formula, space group, case, observed, theory, calculated band-gap energy [eV]
rhombohedral Sr₄HgCdGe₂, "R3̄m, No. 166", -2% biaxial strain in the (11-20) plane, -, PBE, 0.0
hexagonal AlBN₂, "P6̄m2, No. 187", -, -, HSEsol, 4.3
rhombohedral Mg₂Zn₃O₅, "R3̄m, No. 166", -, "Zn0.6Mg0.4O (alloy, wurtzite, P63mc): optical gap 4.35 eV (film, 298 K, approximate, excitonic absorption edge, barrier layers, optical transmittance)", LDA, 2.3
cubic barium metastannate, -, -0.5% uniaxial strain along [001], "unstrained BaSnO3 (cubic perovskite, Pm-3m): band gap 2.99 eV (single crystal, 297 K, indirect, optical transmission)", HSE06@PBE, 2.5
orthorhombic Zr₂N₂ClBr, "Pmm2, No. 25", -, -, PBE+D3(BJ), 1.8
InAlP2, Pmn21, -, "Al0.5In0.5P (alloy, F-43m): smallest direct gap 2.61 eV (film, 6e+17 carriers per cm³, p-type cladding layer in laser structure, photoreflectance)", HSE06, 2.3
monoclinic CoRuNi₂Ge₄, "Pm, No. 6", -, -, LDA, 0.0
monoclinic yttrium orthoniobate, "P2₁/c, No. 14", -, YNbO4 (C2/c): optical gap 4.1 eV (absorbance spectrum), HSE06@PBE, 4.1
tetragonal Sn₂SrCaTi₄O₁₂, "I4/mmm, No. 139", -, -, PBE0, 3.1
MgZn3O4, P3m1, -, "Mg0.25Zn0.75O (alloy, wurtzite, P63mc): band gap 3.8 eV (film, 300 K, optical absorption)", LAK, 2.0
WAsBr, P63mc, -, -, HSE06, 1.1
cubic Cs₂LiInF₆, "Fm3̄m, No. 225", -, -, PBE, 5.3
InGaN2, I-42d, -, "In0.5Ga0.5N (alloy, wurtzite, P63mc): band gap 1.75 eV (film, 295 K, optical absorption)", r2SCAN, 0.6
rock-salt indium monoarsenide, "Fm3̄m, No. 225", +1.6% biaxial strain in the (111) plane, "unstrained InAs (zinc blende, F-43m): band gap 0.36 eV", PBEsol+SOC, 0.0
monoclinic SnSi₄C₂Ge₃, "Cm, No. 8", "+2% biaxial strain in the (001) plane, other dimensions held", -, r2SCAN, 0.0
trigonal Hf₄ZrSe₁₀, "P3̄m1, No. 164", -, -, PBE, 0.2